Calculated properties

r2SCAN predicts that the Hg₂NbF₆ (101̄0) surface (P3̄1m) (8.7-Å-thick slab) has a work function of 6.52 eV. r2SCAN predicts that the Zr₂BiO₂ (101) surface (I4/mmm) (7.1-Å-thick slab) has a mean distance to the nearest neighbour of 2.256 Å, a distance between the film's outermost nuclei of 5.616 Å and a shortest distance between two atoms of 1.977 Å. r²SCAN+rVV10 predicts that the ordered ZnS₀.₄Se₀.₂Te₀.₄ (100) surface (I4̄m2) (8.1-Å-thick slab) has a calculated band gap of 1.88 eV. r2SCAN predicts that a (100)-oriented film of LaAg₂Zn₂ (approximately 8 Å thick, indexed in the unit cell of the ordered structure) has a work function of 3.52 eV. r2SCAN gives the Mg₇Sn (100) surface (I4/mmm) (6.7-Å-thick slab) a mean distance to the nearest neighbour of 3.041 Å, a distance between the film's outermost nuclei of 4.695 Å and a shortest distance between two atoms of 3.001 Å. HSE03 gives the SrIrZn₂ (112̄0) surface (R3̄m) (8.6-Å-thick slab) (remark: doubtful: it includes the strain energy of another functional's geometry) a surface energy of 0.98 J/m2. r²SCAN+SOC gives a neutral V_{Ti} center in Ti₄MoIr₃ (I4/mmm) (pure-element reservoirs, 32-atom supercell) (remark: doubtful: it includes the strain energy of another functional's geometry) a formation energy of 3.13 eV. PET-OMat-S (machine-learned potential) predicts that Sc3Zn4Si2 (P-62m) has a formation energy of -0.56 eV/atom. HSE06 predicts that W substituting for Nb in Zr3NbC2N2 (P-6m2) (1 in 4) has a density of states within about 0.4 eV of the Fermi level of 0.256 states/eV per atom. rev-vdW-DF2 gives Hf₂NbS₃Te₃ (P3m1) a density of states within about 0.4 eV of the Fermi level of 0.423 states/eV per atom. EV93 gives the MgTi₄N₅ (010) surface (Immm) (8.4-Å-thick slab) a calculated band gap of 0.00 eV. rigid-ion Morse (force field) gives the TiGeO₄ (110) surface (C2/m) (3.5-Å-thick slab) a surface energy of 1.47 J/m2. LDA gives Ag2Zn2InGa (Pm) (remark: doubtful: it includes the strain energy of another functional's geometry) an energy of mixing from AgZnGa and AgZnIn in the P3m1 structure of 4.518 meV/atom. When CsAuTe (Pmma) is measured, the volume is 39.55 Å³/atom (diffraction). HSE06 predicts that CsAuTe (Pmma) has a volume of 42.2 Å³/atom. r2SCAN gives a Cu_{Mg} center (next to 4 Se) in ordered Mg₀.₄Zn₀.₆S₀.₂Se₀.₈ (Imm2) (1 out of 10) a net spin moment of the cell of 1 μB and a largest spin moment on one atom of 0.378 μB. r2SCAN gives a neutral Zn_{Ni} center (site 1 of 2) in Ni₆ZnSn (P6̄m2) (24 atoms per supercell) a mean outward shift of the defect site's first shell of neighbours of 0.020 Å and a largest shift of a host atom of 0.068 Å.